{"compound": "CuLaS2", "space_group": "R-3m", "method": "vdW-DF3-opt2", "volume per atom [A^3/atom]": 29.1, "experiment": "CuLaS2 (P21/c): volume 20.86 Å³/atom (diffraction)"}
{"compound": "SnPdSb", "space_group": "F-43m", "method": "hybrid DFT (HSE06)", "volume per atom [A^3/atom]": 23.1}